Formula & Space group & Case & Theory & Cell volume per atom [Å³/atom] & observed \\
\hline
CoAu2Ag & C2/m & - & PET-OMat-S (machine-learned potential) & 16 & - \\
CaSeTeZn & R3m, no. 160 & at p = 3 GPa & GGA-PBEsol & 23 & - \\
cubic titanium trialuminide & - & - & GGA-PBE & 16 & - \\
OsPTi & P$\bar{6}$2m, no. 189 & under biaxial strain of -3% in the (10$\bar{1}$0) plane & GGA-PBEsol & 13 & - \\
Cd$_{4}$Fe$_{6}$O$_{12}$Sb & Fmm2, no. 42 & - & PBE+U & 18 & - \\
caesium nickel chloride (CsNiCl$_{3}$) & P6$_{3}$/mmc, no. 194 & +2.4% uniaxial deformation along [0001] & r²SCAN & 27 & unstrained CsNiCl3 (P63/mmc): volume 25.93 Å³/atom (100 K, diffraction) \\
CoNi$_{4}$Si$_{10}$ & R$\bar{3}$m, no. 166 & - & GFN1-xTB (tight binding) & 15 & - \\
cadmium dichloride (CdCl$_{2}$) & R$\bar{3}$m, no. 166 & +2% uniaxial deformation along [11$\bar{2}$0] & PBE+D3(BJ) & 25 & unstrained CdCl2 (R-3m): volume 24.94 Å³/atom (diffraction) \\
Pb3SnSeTe3 & P4/mmm & -0.5% uniaxial strain along [110] & GGA-PBEsol & 31 & - \\
Al$_{3}$BIn$_{4}$N$_{8}$ & Cm, no. 8 & - & PET-MAD-S 1.6 (machine-learned potential) & 12 & - \\
Pt2CdZn & P4/mmm & - & PW91 & 16 & volume 15.22 Å³/atom (diffraction) \\
theta-aluminum(III) oxide & C2/m, no. 12 & under biaxial strain of +3% in the (001) plane & rigid-ion Morse (force field) & 9 & unstrained Al2O3 (C2/m): volume 9.37 Å³/atom (diffraction) \\